Rh₂Pd₆ZnIn₇ [Fd3̄m]
functional: r2SCAN+rVV10
volume: 17 Å³ per atom

ScBC(101̄3) slab [P6₃/mmc]
functional: DFT (r2SCAN)
vacuum work function: 3.4 eV

ZnGa₂GeAsP₃ [P2₁2₁2₁]
functional: DFT (r2SCAN)
total magnetic moment per atom: 0.0 μB/atom

Nd2O3 [Ia-3]
functional: r2SCAN0
heat of formation: -3.7 eV per atom
experiment: Nd2O3 (P-3m1): formation enthalpy = -435 kcal/mol (298 K)

ZrPtGa [P-62m]
functional: DFT (r2SCAN)
bulk modulus K: 170 GPa

RhPtP(110) slab [F4̄3m]
functional: DFT (r2SCAN)
surface formation energy: 1.1 J m-2

LiY₈Cu₃P₄O₈ [P3̄m1]
functional: DFT (r2SCAN)
heat of formation: -2.6 eV per atom

Hf₈C₂O [C2/m]
functional: DFT (r2SCAN)
mass density: 12.81 g/cc
formation energy with respect to competing phases: 84 meV/atom
E_coh: 7.15 eV per atom
Fermi-level density of states: 0.37 per eV per atom

CaSi₂Se₅ [Cmce]
functional: DFT (r2SCAN)
modulus of elasticity in shear: 13 GPa
tensile modulus: 33 GPa

Lu₁₅AgBi₁₆O₄₈ [P1]
functional: r2SCANh
volume: 15 Å³ per atom

Li₆MgTe₄ [P4₂/nmc]
functional: DFT (r2SCAN)
splitting between the top two valence bands at the VBM: 0.00 eV

Nb₂SnB₂ [Immm]
functional: DFT (r2SCAN)
heat of formation: -0.6 eV per atom

TiWS [P4/nmm], no spin
functional: vdW-DF3-opt2
volume: 16 Å³ per atom

ScZr₃N₄ [Pm3̄m]
functional: DFT (r2SCAN)
modulus of elasticity in shear: 170 GPa
tensile modulus: 418 GPa

hcp Au [P63/mmc]
functional: r2SCAN+rVV10
volume: 17 Å³ per atom
experiment: volume = 17.77 Å³/atom (diffraction)

Ba24InSb7(BO3)8 [P-3m1]
functional: DFT (r2SCAN)
volume: 25 Å³ per atom

Sr₁₁InSb₉ [Iba2]
functional: hybrid DFT (HSE06)
computed lowest direct bandgap: 1.48 eV
computed energy gap including spin-orbit interaction: 1.28 eV

Nd₃TaN₄(201̄) slab [C2/c]
functional: DFT (r2SCAN)
remark: on (20−1), N next to Nd, H to N
r2SCAN energy of NH₃ fragments coadsorbed on neighboring sites: -1.25 eV

CrB-type nickel monoboride
functional: DFT (r2SCAN)
mass density: 7.30 g/cc
formation energy with respect to competing phases: 2 meV/atom
E_coh: 5.64 eV per atom
Fermi-level density of states: 0.26 per eV per atom
experiment: density = 7.13 g/cm³ (CrB type)

Ru₂HfSi [Fm3̄m]
functional: hybrid DFT (HSE06)
computed VBM–CBM gap: 0.8 eV

zinc-blende ZnSe
functional: QSGW with the vertex
fundamental gap from vertex-corrected quasiparticle self-consistent GW: 3.03 eV
minimum direct band gap from QSGW with vertex corrections: 3.03 eV
experiment: band gap = 2.7 eV (bulk), band gap = 2.6 eV (0 K)

AlSi₂B₄O₅N₄(OH) [P1̄]
functional: DFT (r2SCAN)
modulus of elasticity in shear: 51 GPa
tensile modulus: 124 GPa

SrHf(BO₃)₂ [R3̄]
functional: DFT (r2SCAN)
temperature derivative of the energy gap near 300 K at constant lattice parameters, from r2SCAN lattice dynamics: -1.059 meV/K

Zr2Ti2N3 [R-3m]
functional: a learned potential, on a structure that the potential relaxed and DFT didn't
MLIP-relaxed volume (no DFT relaxation): 12.21 Å³ per atom
formation energy from a machine-learning potential on its own relaxed structure without DFT relaxation: -1.597 eV per atom
ΔE_MLIP vs. competing phases (MLIP-relaxed, not DFT-relaxed): 83 meV/atom

PdRhTe₂ [P3̄m1]
functional: r2SCAN+rVV10
volume: 21 Å³ per atom

SrLaPt6P2 [P2/m]
functional: DFT (r2SCAN)
computed VBM–CBM gap: 0.0 eV

Zr₃Te [P4₂/n]
functional: DFT (r2SCAN)
computed VBM–CBM gap: 0.0 eV

CaCdBe(SeO₄)F₄ [I4̄m2]
functional: DFT (r2SCAN)
computed VBM–CBM gap: 4.8 eV

Hf₃Ti₃Os₈Sn₂(211) slab [Pm3̄m]
functional: r2SCAN+rVV10
surface formation energy: 3.2 J m-2

Mg8SbP3N12 [Cm]
functional: r2SCAN+rVV10
bulk modulus K: 150 GPa

W₃S₁₁ [P2₁/m]
functional: hybrid DFT (HSE06)
computed VBM–CBM gap: 0.7 eV

ScNi₄Si(101) slab [Cccm], no spin
functional: DFT (r2SCAN)
vacuum work function: 4.5 eV